Computed values

Task: estimate the DFT (r2SCAN) result for Ge3La (R-3m).
Answer: bulk modulus K 70 GPa

Q: What does DFT (r2SCAN) give for Ga4Pd2Y3 (C2/m)?
A: The bulk modulus K is 92 GPa.

Q: What does DFT (r2SCAN) give for HfSb2Zr2 (P4/mbm)?
A: The bulk modulus K is 115 GPa.

Task: estimate the DFT (r2SCAN) result for Ho2Au (Pnma).
Answer: bulk modulus K 70 GPa

Q: What does DFT (r2SCAN) give for IrRhSr2 (Amm2)?
A: The bulk modulus K is 57 GPa.

Q: What does DFT (r2SCAN) give for PRuY (P-62m)?
A: The bulk modulus K is 154 GPa.

Q: What does DFT (r2SCAN) give for P2ScZr2 (P4/mbm)?
A: The bulk modulus K is 132 GPa.

Q: What does DFT (r2SCAN) give for La3Zn (P4/mmm)?
A: The bulk modulus K is 34 GPa.

Task: estimate the DFT (r2SCAN) result for H3O8RbS2 (P2_1/c).
Answer: bulk modulus K 16 GPa

Task: estimate the DFT (r2SCAN) result for BaPtGe (P213).
Answer: bulk modulus K 73 GPa

Q: What does r2SCAN+rVV10 give for MnP2S6 (C2)?
A: The bulk modulus K is 27 GPa.

Task: estimate the r2SCAN+rVV10 result for GeTe (Pmmn).
Answer: bulk modulus K 36 GPa
Experiment gives GeTe (R3m) a bulk modulus of 35 GPa (synchrotron powder XRD in a diamond anvil cell).

Q: What does DFT (r2SCAN) give for SrMg10Ag2 (Fmmm)?
A: The bulk modulus K is 42 GPa.

Q: What does DFT (r2SCAN) give for AgAlCa6 (I4/mmm)?
A: The bulk modulus K is 24 GPa.

Q: What does DFT (r2SCAN) give for LuNi4P2 (P42/mnm)?
A: The bulk modulus K is 189 GPa.

Task: estimate the DFT (r2SCAN) result for Cd3Tm (Cmcm).
Answer: bulk modulus K 66 GPa

Q: What does DFT (r2SCAN) give for Mn2Ga2Ge (C2/m)?
A: The bulk modulus K is 71 GPa.

Task: estimate the r2SCAN+rVV10 result for CrTe2Tl (P-3m1).
Answer: bulk modulus K 44 GPa

Q: What does DFT (r2SCAN) give for Al17N3O21 (P1)?
A: The bulk modulus K is 223 GPa.

Task: estimate the DFT (r2SCAN) result for Au2Ge2La (P4/nmm).
Answer: bulk modulus K 102 GPa

Task: estimate the DFT (r2SCAN) result for Ga2ScZn2Zr (P-3m1).
Answer: bulk modulus K 105 GPa

Q: What does DFT (r2SCAN) give for MnPd6Rh (C2/m)?
A: The bulk modulus K is 177 GPa.

Task: estimate the DFT (r2SCAN) result for S3ScY2 (P-3m1).
Answer: bulk modulus K 101 GPa

Q: What does r2SCAN+rVV10 give for C4H4ClCuN2S (P-1)?
A: The bulk modulus K is 20 GPa.

Q: What does DFT (r2SCAN) give for NaIO2F2 (Cmcm)?
A: The bulk modulus K is 32 GPa.

Q: What does DFT (r2SCAN) give for La2RuIr3Si4 (P-4m2)?
A: The bulk modulus K is 171 GPa.

Q: What does r2SCAN+rVV10 give for C6H7IO3 (P2_1)?
A: The bulk modulus K is 15 GPa.

Q: What does r2SCAN+rVV10 give for GeI2 (R-3m)?
A: The bulk modulus K is 18 GPa.

Task: estimate the DFT (r2SCAN) result for DyPdGa2 (Cmcm).
Answer: bulk modulus K 109 GPa

Q: What does DFT (r2SCAN) give for CSb3Zr5 (P6_3/mcm)?
A: The bulk modulus K is 123 GPa.

Q: What does DFT (r2SCAN) give for ZrRh4Zn3 (P4/mmm)?
A: The bulk modulus K is 192 GPa.

Task: estimate the DFT (r2SCAN) result for Ba3BiZr2O9 (P-3m1).
Answer: bulk modulus K 145 GPa